Sc2GaAlO6 (space group R3) / PBE / cell volume per atom: 10.6 Å³/atom
cubic LiPd₂Sn (space group Fm-3m) / LDA / density of states within about 0.2 eV of the Fermi energy: 0.384 states/eV per atom / average vF: 8.896 10⁵ m/s
YOs4Sb12 (space group Im-3) / PET-OMAD-S (machine-learned potential) / ΔEf: -0.11 eV atom⁻¹
2H-SnS₂ (space group P-3m1) / LDA (remark: without LO-TO splitting) / highest optical phonon frequency at Γ: 343 cm⁻¹; vs measured: highest zone-centre phonon 339 cm⁻¹ (single crystal, room-temperature far-infrared reflectivity)
hexagonal GaBNP (space group P-6m2) / HSE06@PBE / calculated direct band gap: 1.325 eV
trigonal ScGaAlN₃ (space group P3m1) / LDA / B0: 247 GPa
GeBi2Te4, sheet / PBEsol / valence band maximum below the vacuum level: 5.17 eV
orthorhombic Hf₃CoNi₂P₃ (space group Amm2) / PET-OMat-S (machine-learned potential) / ΔEf: -1.01 eV atom⁻¹
RbLi2SrSe4 (space group I4mm) / PET-OMat-S (machine-learned potential) / lowest zone-center optical phonon frequency (negative if imaginary): 43.58 cm⁻¹
stannite Cu₂ZnGeTe₄ / r2SCAN / lowest zone-center optical phonon frequency (negative if imaginary): 55.30 cm⁻¹
tetragonal TaSbO₅ (space group I4mm) / CHGNet 0.3.0 (machine-learned potential) / Hill-averaged shear modulus GH: 45.89 GPa / polycrystalline Young's modulus (Hill): 121.5 GPa / single-crystal elastic constant C11: 237.5 GPa / single-crystal elastic constant C12: 136.5 GPa / single-crystal elastic constant C13: 74.44 GPa / single-crystal elastic constant C33: 111.4 GPa
tetragonal NaKNiF₄ (space group I4mm) / HSE03 / maximum atom-resolved spin moment: 1.796 Bohr magnetons
LuInGa2O6 (space group R3) / MACE-MPA-0 (machine-learned potential) / ΔEf: -2.35 eV atom⁻¹
CdMn2ZnTe4 (space group R3m), +1.6% uniaxial strain along [11-20] / PW91 / directional harmonic mean hole mass ⟨1/mh*⟩⁻¹: 0.204 m_0 / maximum atom-resolved spin moment: 4.717 Bohr magnetons
rhombohedral double perovskite Ba₂BiTaO₆ / PBE / average electron effective mass: 0.48 m_0
rhombohedral ordered Si₀.₅Ge₀.₅ (space group R3m) / PBEsol / calculated direct band gap: 0.717 eV